Computed values

HSE06 predicts that cubic K3Sb has a theoretical bandgap of 1.47 eV. Experimentally, K3Sb (Fm-3m) has a band gap of 1.4 eV (cubic, p-type). r²SCAN gives monoclinic Zr2MnSe4 in C2/m a maximum on-site magnetic moment of 4.16 Bohr magnetons, a magnetic polarization J of 0.00 T, a Fermi-level spin polarization magnitude of 0.00 % and an energy of the lowest non-ferromagnetic order relative to the ferromagnetic state of -11 meV per magnetic atom. the RPA on formation and cohesion (on r2SCAN's orbitals) gives defect chalcopyrite ZnGa2Te4 in I-4 an ACFDT-RPA formation energy of -0.49 eV atom⁻¹ and an E_coh (RPA) of 2.70 eV atom⁻¹. r²SCAN predicts that antiperovskite Mn4N has a modulus of rigidity of 91 GPa and a Young's modulus of 224 GPa. r²SCAN gives Mg3Te2Se in Cc a formation energy from the elements of -1.19 eV atom⁻¹. diffusion Monte Carlo on cohesion (with LDA's fixed nodes) predicts that hexagonal BeLiKF4 in P63 has a DMC cohesive energy of 4.72 eV atom⁻¹. r²SCAN predicts that monoclinic Ni4Hf3As4 in Pm has a modulus of rigidity of 70 GPa and a Young's modulus of 183 GPa. r2SCAN+rVV10 predicts that monoclinic Bi3SbS6 in P21/m has an average volume per atom of 25.9 Å^3/atom. HSE06 predicts that Tl2HgSnTe4 in I-42m has an average volume per atom of 33.9 Å^3/atom. In experiments on it, the volume is 31.54 Å³/atom (175 K, diffraction). r²SCAN gives tetragonal Mn4TmSi2 (210) in P42/mnm a specific surface energy of 1.79 J/m^2. r2SCAN+rVV10 gives orthorhombic VAl2O5 in Cmcm a theoretical bandgap of 0.06 eV. HSE06 predicts that tetragonal BaS3 in P-421m has a theoretical lowest direct bandgap of 2.47 eV. As measured, BaS3 (P-421m) has an optical gap of 2.6 eV (give or take 0.1, at room temperature, from a Tauc plot of transmittance, on a polycrystalline film). r²SCAN predicts that kesterite ZnCu2SiTe4 has a crystallographic density D_x of 5.70 g/cm³, an energy above the lowest-energy combination of other phases of 9 meV per atom and a cohesive energy (E_coh) of 3.11 eV atom⁻¹. Experimentally, ZnCu2SiTe4 (stannite, I-42m) has a density of 5.77 g/cm³ (300 K, X-ray). r²SCAN gives ScMn6Sn6 in P6/mmm a compression modulus of 65 GPa. r²SCAN gives monoclinic Sn2NiLu in C2/m (spin-paired calculation) an average volume per atom of 21.6 Å^3/atom. r2SCAN+rVV10 gives MnP-type ZrTe in Pnma a compression modulus of 95 GPa.